[r2SCAN] YInN2 (P2_1/m), +3% biaxial strain in the (010) plane, other dimensions held: energy relative to the unstrained cell = 27.42 meV/atom, mean in-plane stress, positive in tension = 10.05 GPa
[PBE] SnGe2Te3 (P-3m1), +2% biaxial strain in the (0001) plane, other dimensions held: energy relative to the unstrained cell = 7.346 meV/atom, mean in-plane stress, positive in tension = 1.958 GPa
[PBE] SnSi4Ge5 (I-4m2): elastic Debye temperature = 390.6 K
[TASK] GaBN2 (P-4m2): theoretical band gap = 4.19 eV
[B3LYP] SrPbHfTiO6 (Pmm2), -3.6% uniaxial strain along [100], other dimensions held: theoretical smallest direct gap = 4.713 eV
[PBEsol] Cd2SeTe (Cm), +2% biaxial strain in the (001) plane, other dimensions held: mean distance to the nearest neighbour = 2.727 Å, shortest distance from Te to its first shell of neighbours = 2.810 Å, longest distance from Te to its first shell of neighbours = 2.866 Å
[PBEsol] divanadium pentasulfide (I4/mmm): formation energy = -0.37 eV per atom
[PBE+U] SrFe2F8 (I422): largest spin moment on one atom = 4.410 μB
[PBE+D4] forsterite (dimagnesium silicate): theoretical smallest direct gap = 4.904 eV; vs measured: band gap = 8.8 eV (forsterite, 298 K, approximate value)
[PET-OMat-S (machine-learned potential)] ScGaTa2O8 (Imm2), at 10 GPa: volume = 11.2 Å³ per atom
[r2SCAN] TaNbO5 (C2/m), -1.2% uniaxial strain along [010]: longest distance from Ta to its first shell of neighbours = 2.160 Å, mean transverse strain = 0.206 %
[PET-OMAD-S (machine-learned potential)] ordered ZnS0.5Se0.5 (P3m1) (remark: without LO-TO splitting): highest zone-center phonon = 300 cm⁻¹
[PET-OMat-S (machine-learned potential)] ZrVC2 (P4/mmm), -1.5% biaxial strain in the (001) plane: volume = 10.9 Å³ per atom
[r2SCAN+D3(BJ)] SiO2 (Fd-3m): volume = 17.1 Å³ per atom; vs measured: volume = 15.04 Å³/atom (diffraction)
[SCAN] AgInCuSn (Pm): density of states within about 0.2 eV of the Fermi level = 0.340 states/eV per atom
[PBEsol] NaLiTa2S6 (R32), at 5 GPa: change in volume = -5.501 %
[PBEsol] CdAu2Sn (F-43m), on the lattice of CdZn2Sn: theoretical band gap = 0.00 eV
[PBE] NbSiCSn (P3m1) (remark: doubtful): mean Fermi velocity = 2.873 10⁵ m/s
[PBE0@PBE] indium metaphosphate (Cc), -0.8% biaxial strain in the (001) plane: theoretical smallest direct gap = 7.113 eV
[SevenNet-0 (machine-learned potential)] Pb2RuSnO6 (I4/m): formation energy = -1.17 eV per atom
[r2SCAN] K3PCl6 (Fm-3m): formation energy = -1.51 eV per atom
[LAK] Mn2Co5Ni (P4/mmm): theoretical band gap = 0.00 eV
[CHGNet 0.3.0 (machine-learned potential)] Y3MnB7 (Cmcm): volume = 11.5 Å³ per atom
[SCAN] ordered Sn0.2Si0.3Ge0.5 (I-4m2): volume = 24.0 Å³ per atom
[PET-OMat-S (machine-learned potential)] Ru2Ni2CuAl5 (P2/m), -1.2% uniaxial strain along [001]: volume = 12.8 Å³ per atom
[PET-OMat-S (machine-learned potential)] strontium gallium sulfide (Cccm): formation energy = -1.17 eV per atom
[PBEsol] CoCuSi2 (Pmc2_1): theoretical band gap = 0.00 eV
[PBEsol] IrCu2Al6 (P2/m): density of states within about 0.2 eV of the Fermi level = 0.332 states/eV per atom
[GFN1-xTB (tight binding)] W2MoReS8 (Cm), +2% biaxial strain in the (100) plane, other dimensions held: density of states within about 0.4 eV of the Fermi level = 0.219 states/eV per atom
[HSE06] Hg3Zn3S5Se (P3m1), +2% biaxial strain in the (0001) plane, other dimensions held: theoretical smallest direct gap = 0.644 eV
[PBE] TiMoN2 (P3m1), +1.2% biaxial strain in the (0001) plane: lattice constant a = 2.923 Å, lattice constant c = 21.86 Å, density = 7.054 g/cm³, mean distance to the nearest neighbour = 2.160 Å, shortest distance from Mo to its first shell of neighbours = 2.191 Å, longest distance from Mo to its first shell of neighbours = 2.215 Å
[PBE] InGaAlAs3 (Imm2) (remark: doubtful: the gap is so narrow that the bands may be inverted): hole mass (harmonic mean over directions) = 0.050 m_e